Calculated properties

1. NaCl-type scandium monosulphide, ε_biax = +1.5% in the (110) plane, all other strains zero: PBEsol N(E) within ~0.2 eV of EF 0.529 states/eV per atom, Fermi velocity averaged over the Fermi surface 7.229 10⁵ m/s, strain energy Es 5.549 meV atom⁻¹, average in-plane stress (tensile positive) 3.549 GPa
2. Cd6S3Se2Te (P4/mmm): CHGNet 0.3.0 (machine-learned potential) volume 24.3 Å^3/atom
3. Na₃CoO₃ (sodium cobalt oxide) (I4̄3m, cubic), -2.25% strain along [001], no Poisson relaxation: PBE magnetic moment per atom 0.57 μB/atom
4. Sn₃Si₂C₃ (Amm2, orthorhombic): PBE lattice parameter along the a axis 3.422 Å, unit cell dimension b 6.213 Å, c 13.95 Å, ρ 5.020 g/cm3, average distance from each atom to its closest neighbor 2.007 Å, shortest bond length from Si to its first coordination sphere 2.140 Å
5. BiRh2CrO6 (R3): r2SCAN magnetic moment per atom 0.30 μB/atom
6. Ca₃Mn₂CrO₈ (calcium manganese chromium oxide) (P2₁, monoclinic): PBE+U volume 12.1 Å^3/atom
7. PtOSe (P3m1, trigonal): LDA formation energy from the elements -0.50 eV/atom
8. rock-salt germanium carbide: rev-vdW-DF2 formation energy from the elements 1.19 eV/atom
9. Ti3TaNb4Ru8 (P4mm): r2SCAN volume 15.3 Å^3/atom
10. rutile SnO2 (P42/mnm), +3.6% biaxial strain in the (001) plane, other dimensions held: PBEsol computed direct gap Eg,dir 0.330 eV; vs experiment: SnO2 (P42/mnm): band gap 3.5 eV (n-type electrode)
11. zinc-blende gallium(III) phosphide (F4̄3m, cubic), [110]–[001] shear strain: +4.5%: PBEsol average distance from each atom to its closest neighbor 2.333 Å, shortest bond length from Ga to its first coordination sphere 2.333 Å, distance from Ga to its farthest first-shell neighbor 2.376 Å
12. LiMgF₃ (lithium magnesium fluoride) (Pm3̄m, cubic): r2SCAN (remark: without LO-TO splitting) highest optical phonon frequency at Γ 702 1/cm
13. InGa₂Al₃P₆ (indium gallium aluminum phosphide) (Pm, monoclinic): PET-OMat-S+D3(BJ) (machine-learned potential) volume 21.0 Å^3/atom
14. rubidium tantalate (R3m, rhombohedral): PBEsol computed bandgap energy 2.39 eV
15. Nb-Rh compound NbRh₂ (P6₄22, hexagonal), P = 4.5 GPa: PBE lattice parameter along the a axis 4.827 Å, c 6.776 Å, ρ 10.88 g/cm3, average distance from each atom to its closest neighbor 2.646 Å
16. molybdenum(IV) telluride, 2D sheet, -1.6% in-plane biaxial strain: PBEsol average distance from each atom to its closest neighbor 2.703 Å, thickness d from the bottommost to the topmost atom 4.139 Å, shortest bond length from Mo to its first coordination sphere 2.670 Å, distance from Mo to its farthest first-shell neighbor 2.823 Å
17. marcasite-type RuAs2 (Pnnm): PBE+SOC (remark: doubtful) reciprocal of the direction-averaged inverse hole effective mass 0.290 m_0
18. Ni-Fe compound NiFe (Pmmn, orthorhombic): LDA (VWN) magnetic moment per atom 1.52 μB/atom; vs experiment: NiFe (alloy, Fm-3m): saturation moment per atom 1.64 μB (magnetic induction)
19. lithium ferrophosphate (Pnma, orthorhombic): PBE (remark: not the ground state) lattice parameter along the a axis 10.41 Å, unit cell dimension b 6.035 Å, c 4.733 Å, ρ 3.522 g/cm3, average distance from each atom to its closest neighbor 1.705 Å, closest interatomic contact involving iron 2.058 Å; vs experiment: a = 10.343, b = 6.018, c = 4.701 Å (olivine (triphylite), 300 K, Pnma setting, powder XRD, on the paper's own axes), density 3.6 g/cm³ (olivine, theoretical density)
20. RuCoPdSi₆ (ruthenium cobalt palladium silicide) (I4mm, tetragonal), (110) in-plane biaxial strain of +3.6%: LDA N(E) within ~0.2 eV of EF 0.423 states/eV per atom
21. SbAlO₃ (P4mm, tetragonal), P = 1 GPa: rev-vdW-DF2 electron effective mass m* 0.33 m_0
22. TbCrC4 (Pbam): PBE formation energy from the elements 0.46 eV/atom
23. Si2GeSn (Pmma): PBE volume 24.8 Å^3/atom
24. 21R-carborundum: LDA (remark: doubtful: it includes the strain energy of another functional's geometry) formation energy from the elements -0.25 eV/atom; vs experiment: SiC (phase not stated): formation enthalpy -65 kJ/mol (298 K)